Simulation summary

When Au<sub>3</sub>Cd (Pm-3m) is calculated with PBEsol, the mean atomic volume is 17.5 A^3/atom. Experimentally, Au3Cd (P4/mmm) has a volume of 17.46 Å³/atom (diffraction).
When CoNiGeSi (Pm) (uniaxial [100] strain of -0.8%) is calculated with RPBE, the mean atomic volume is 13.1 A^3/atom.
We ran PET-MAD-S 1.6 (machine-learned potential) on CoAuSe<sub>4</sub> (P2<sub>1</sub>/c) and found that its mean atomic volume is 19.5 A^3/atom.
We ran PET-OMat-S (machine-learned potential) on L12 LaPd3 (Pm-3m) and found that its mean atomic volume is 18.9 A^3/atom. In experiments on it, the volume is 18.85 Å³/atom (diffraction).
We ran SevenNet-0 (machine-learned potential) on MnSiN2 (Pna21) (+2.4% biaxial strain in the (001) plane) and found that its mean atomic volume is 11.4 A^3/atom. Experimentally, unstrained MnSiN2 (Pna21) has a volume of 10.83 Å³/atom (diffraction).
We ran SevenNet-0 (machine-learned potential) on Sc<sub>3</sub>Al<sub>2</sub>InN<sub>6</sub> (C2/m) (biaxial ε<sub>∥</sub> = -1.5%, (001) plane) and found that its mean atomic volume is 10.7 A^3/atom.
We ran PBE on Ag<sub>2</sub>CuSn (Pmm2) (uniaxial [010] strain of +1%) and found that its mean atomic volume is 18.2 A^3/atom.
We ran PBE+D3(BJ) on Sc<sub>2</sub>As<sub>2</sub>Te<sub>3</sub> (R-3m) and found that its mean atomic volume is 25.3 A^3/atom.
When GeSi<sub>5</sub> (P3m1) is calculated with PBE, the mean atomic volume is 21.0 A^3/atom.
When Ca<sub>2</sub>LaCP (P4mm) (biaxial ε<sub>∥</sub> = +1.5%, (001) plane) is calculated with PET-OMAD-S (machine-learned potential), the mean atomic volume is 24.6 A^3/atom.
When ThAu2 (P6/mmm) (at 3 GPa) is calculated with rSCAN, the mean atomic volume is 22.2 A^3/atom. In the lab, ThAu2 (P6/mmm) at ambient pressure shows a volume of 22.25 Å³/atom (diffraction).
When Ba2SrTi3O9 (Amm2) (-1.6% biaxial strain in the (001) plane) is calculated with PET-OMAD-S (machine-learned potential), the mean atomic volume is 12.1 A^3/atom.